First-principles data

GGA-PBEsol predicts that Mg5Zn3O8 (I4/mmm) has a volume per atom of 9.5 A^3/atom.
MACE-MPA-0 (machine-learned potential) gives 6H-ZnS a volume per atom of 20.2 A^3/atom. Measurements on ZnS (4-layer polytype, P63mc) find a volume of 19.81 Å³/atom (diffraction).
PBE+D3(BJ) predicts that In2Ga4SeS5 (Cm) has a volume per atom of 23.7 A^3/atom.
GGA-PBEsol gives SiTe2 (I-42d) (remark: doubtful: it relaxed to a cell whose proportions differ from the given one's by over 8%) a volume per atom of 32.0 A^3/atom.
non-SCC DFTB (tight binding) gives low cristobalite (SiO2) a volume per atom of 13.5 A^3/atom. In the lab, it shows a volume of 14.27 Å³/atom (diffraction).
GGA-PBE gives Sn4S5Se2Te (Cm) a volume per atom of 26.6 A^3/atom.
optB88-vdW gives HfZrBr4Cl4 (P2) a volume per atom of 29.8 A^3/atom.
GGA-PBEsol gives SnGe2 (P-3m1) a volume per atom of 26.7 A^3/atom.
MACE-MPA-0 (machine-learned potential) predicts that In2Al2GaAs5 (C2) has a volume per atom of 25.8 A^3/atom.
GGA-PBEsol gives ZnCdTe2 (P-4m2) a volume per atom of 30.7 A^3/atom.
GGA-PBEsol gives Zn2Sn2AsP3 (C2) a volume per atom of 22.9 A^3/atom.
SevenNet-0 (machine-learned potential) predicts that CeB2C2 (P4/mbm) has a volume per atom of 10.8 A^3/atom. As measured, CeB2C2 (P4/mbm) has a volume of 11.22 Å³/atom (diffraction).
MACE-MPA-0 (machine-learned potential) predicts that Na6O2BrI (P4/mmm) has a volume per atom of 21.1 A^3/atom.
PET-OMat-S (machine-learned potential) gives monoclinic Cr3Te4 a volume per atom of 24.9 A^3/atom.
MACE-MPA-0 (machine-learned potential) predicts that HfTaSi2 (R-3m) has a volume per atom of 17.7 A^3/atom.
r²SCAN predicts that Pb3ZrSn2O9 (Amm2) has a volume per atom of 14.1 A^3/atom.
rigid-ion Morse (force field) gives Mg2Ge3O8 (C2/m) a volume per atom of 10.6 A^3/atom.
GGA-PBEsol predicts that Hg3Zn3Te4Se2 (Cm) has a volume per atom of 29.2 A^3/atom.
PET-OMat-S (machine-learned potential) predicts that CsLaSi4 (C222_1) has a volume per atom of 24.7 A^3/atom.
GGA-PBE predicts that CuFeSe2 (P3m1) has a volume per atom of 21.7 A^3/atom. When CuFeSe2 (P-42c) is measured, the volume is 21.12 Å³/atom (diffraction).
PBE+D3(BJ) gives Al2SeS (R3m) a volume per atom of 22.9 A^3/atom.
PBE+D3(BJ) predicts that gamma-InSe (R3m) has a volume per atom of 29.3 A^3/atom.
PET-OMat-S (machine-learned potential) predicts that eta-AuSn4 (Ccce) has a volume per atom of 26.4 A^3/atom. Experimentally, AuSn4 (Aea2) has a volume of 24.84 Å³/atom (diffraction).
MACE-MPA-0 (machine-learned potential) predicts that C11b WSi2 has a volume per atom of 13.5 A^3/atom. In experiments on it, the volume is 13.48 Å³/atom (diffraction).
GGA-PBEsol predicts that TaNb (R-3m) has a volume per atom of 17.5 A^3/atom.
SevenNet-0 (machine-learned potential) predicts that Hf2CN (P-3m1) has a volume per atom of 12.1 A^3/atom.
SevenNet-l3i5 (machine-learned potential) gives Pb2STe (R-3m) a volume per atom of 31.0 A^3/atom.
MACE-MPA-0+D3(BJ) (machine-learned potential) gives SnHf2O6 (C222) a volume per atom of 24.4 A^3/atom.
MACE-MPA-0 (machine-learned potential) predicts that InGaAl2O6 (R3) has a volume per atom of 10.0 A^3/atom.
PET-MAD-S 1.6 (machine-learned potential) gives Mo2P2O (R-3m) a volume per atom of 18.1 A^3/atom.
PBE+D3(BJ) predicts that stibnite Sb2S3 has a volume per atom of 23.4 A^3/atom. Experiment gives it a volume of 24.25 Å³/atom (diffraction).
GGA-PBE gives Rh (Cmcm) a volume per atom of 14.1 A^3/atom. Experimentally, Rh (Fm-3m) has a volume of 13.75 Å³/atom (diffraction).